SnSiC in Cm
functional: PBEsol
computed band gap Eg: 0.00 eV

BiVBaO6 in P312, #149
functional: AM05
computed band gap Eg: 0.77 eV

Al, +3.38% shear strain between [001] and [110]
functional: SCAN
computed band gap Eg: 0.00 eV
measured: unstrained Al (Fm-3m): band gap = 0 eV (a metal, no gap)

Zn2Mg2La in I4/mmm, #139, on the lattice of SrMg2Zn2
functional: HSE06
computed band gap Eg: 0.00 eV

AgTaCl6 in R-3
functional: HSE06
computed band gap Eg: 3.35 eV

BeSe in P42/mnm, #136
functional: HSE06
computed band gap Eg: 3.78 eV
measured: BeSe (F-43m): band gap = 4.2 eV

BaZrP2O8 in P-3m1
functional: PBEsol
computed band gap Eg: 3.96 eV

CaPtAgGe2 in I-4m2
functional: r2SCAN
computed band gap Eg: 0.00 eV

Ru2MoNb3 in Cmmm, #65, +1.5% biaxial strain in the (001) plane
functional: HSE06
computed band gap Eg: 0.00 eV

ZnHg2Cd2Se5 in Cm, #8, +1.5% biaxial strain in the (001) plane, other dimensions held
functional: HSE06
computed band gap Eg: 0.78 eV

In2Sr2O5 in P4/mmm, #123
functional: DD-PBE0+SOC
computed band gap Eg: 2.19 eV

PdRh2Ti3 in P4/mmm, #123
functional: PBEsol
computed band gap Eg: 0.00 eV

Ga3AlN3As in Pm, -2.4% biaxial strain in the (001) plane
functional: r2SCAN
computed band gap Eg: 0.00 eV

PdKRb2Cl2F4 in I4/m, #87
functional: HSE06
computed band gap Eg: 0.00 eV

AlGa3PN3 in Pm, #6
functional: HISS
computed band gap Eg: 1.38 eV

ZnSnSe2 in R3m, #160
functional: HSE06+D3(BJ)
computed band gap Eg: 0.84 eV

NaCs2AsBrCl5 in I4mm, #107
functional: r2SCAN+D3(BJ)
computed band gap Eg: 3.23 eV

LaFBr2 in P63/mmc, #194, +0.75% uniaxial strain along [11-20]
functional: DSH
remark: doubtful: the result may owe much to the strain of another method's geometry
computed band gap Eg: 6.44 eV

TaWPd6 in Cmmm
functional: r2SCAN
computed band gap Eg: 0.00 eV

AlRuNb in P-6m2, #187
functional: rev-vdW-DF2
computed band gap Eg: 0.00 eV

ordered Na0.4K0.6Br in C2/m, #12
functional: GW (G0W0@r2SCAN)
computed band gap Eg: 6.93 eV

Hf2TaIrO8 in Cmm2
functional: HLE17
computed band gap Eg: 1.07 eV

Cu2AgSbTe4 in I-42m, #121
functional: HSE06
remark: doubtful
computed band gap Eg: 0.37 eV

Al4NSb3 in I-42m, #121, +1.5% uniaxial strain along [110]
functional: HSE03+SOC
computed band gap Eg: 0.34 eV

ordered Sn0.75Ge0.25Se in Pm, #6, -0.75% uniaxial strain along [010]
functional: DD-RSH-CAM
computed band gap Eg: 0.88 eV

Ba3GeO in Imma, #74
functional: HSE06
computed band gap Eg: 0.31 eV
measured: Ba3GeO (orthorhombic inverse perovskite, Pnma): band gap = 0.58 eV (ceramic, 300 K, diffuse reflectance)

MgSrNI in P-6m2, #187
functional: LDA
computed band gap Eg: 1.40 eV

TaSe2 in R-3m, #166, +2.25% shear strain between [1-100] and [11-20]
functional: HSE06+D3(BJ)
computed band gap Eg: 0.00 eV
measured: unstrained TaSe2 (phase not stated): band gap = 0 eV (a metal, no gap)

Cd4ZnS2Se3 in R3m, #160, -1% biaxial strain in the (0001) plane
functional: PBEsol
computed band gap Eg: 0.49 eV

Zr3S4Te2 in P-3m1, #164, at 3 GPa
functional: TPSS
computed band gap Eg: 0.00 eV

CuSrBaO2Se in I4/mmm, #139, +1% biaxial strain in the (001) plane
functional: PBEsol
computed band gap Eg: 0.00 eV

MoTi5N6 in P-3m1, #164
functional: HISS
computed band gap Eg: 0.00 eV